How well do first-principles methods describe Na2Ga2As3 (P21/c)?

Volume. Calculations give 22.76 Å³/atom with r2SCAN meta-GGA. Measurements give 22.81 Å³/atom (diffraction).